Simulation summary

## TiNiCuZn in P4mm
r2SCAN+rVV10 results
density of states within about 0.2 eV of the Fermi level: 0.631 states/eV per atom
mean Fermi velocity: 3.497 10⁵ m/s

## InGaAl2O6 in Cm, neutral Al vacancy (6-fold site), 30-atom cell
PW91 results
net spin moment of the cell: 2.999 μB
largest spin moment on one atom: 0.512 μB

## ordered InAl0.5Ga0.5S3 in P1
PBEsol results
energy of formation: -0.7 eV/atom

## Ni2Pd2Pt2Si3 in Amm2
SevenNet-l3i5 (machine-learned potential) results
remark: doubtful: it relaxed to a cell whose proportions differ from the given one's by over 8%
bulk modulus: 186 GPa

## ZrS2 in Pca21, (100) slab, 12.8 Å film
HSE06 results
theoretical band gap: 2.0 eV
experiment: bulk ZrS2 (1T, P-3m1): band gap 1.7 eV

## Cd2PI in R3m, (11-20) slab, 8.7 Å film
LDA results
ionization energy: 5.5 eV

## ordered Cd0.5Hg0.5S in Cm
rev-vdW-DF2 results
energy of formation: -0.5 eV/atom

## LiHg3 in P63/mmc
rev-vdW-DF2 results
theoretical band gap: 0.0 eV
experiment: band gap 0 eV (DO_19, a metal, no gap)

## HfSn2Te5Se, atomically thin sheet
PBEsol results
density of states within about 0.4 eV of the Fermi level: 0.345 states/eV per atom
energy of mixing from HfSn2Se6 and HfSn2Te6 as such sheets: -20.93 meV/atom

## hexagonal close-packed Pb, (10-10) slab, 12.0 Å film
r2SCAN results
remark: doubtful
surface energy: 0.3 J/m2
experiment: Pb (fcc, Fm-3m): mean surface energy 0.6 J/m²

## ordered Sn0.125Si0.875 in Cmm2, (010) slab, 4.8 Å film, hydrogen-capped
PBEsol results
surface energy relative to the bulk and H2 molecules: 0.377 J/m²

## CoNiSi4 in P4/mmm, Fe replacing Co, 1 in 4
MACE-MPA-0 (machine-learned potential) results
substitution energy: 0.6 eV

## ScGaS3 in P3m1, atomically thin sheet, 3 layers
PBE+D3(BJ) results
remark: doubtful
work function: 7.1 eV

## ordered Ge1.5Si1.5C in P3m1, Sn replacing Ge (next to 1 Ge and 3 Si), 1 in 12
vdW-DF-cx results
remark: doubtful: it includes the strain energy of another functional's geometry
substitution energy: 1.1 eV

## BaMgC2O6 in R-3m, (11-20) slab, 7.6 Å film
PBE results
surface energy: 0.7 J/m2

## Sc4O3Se2S in C2
PBE results
theoretical band gap: 0.8 eV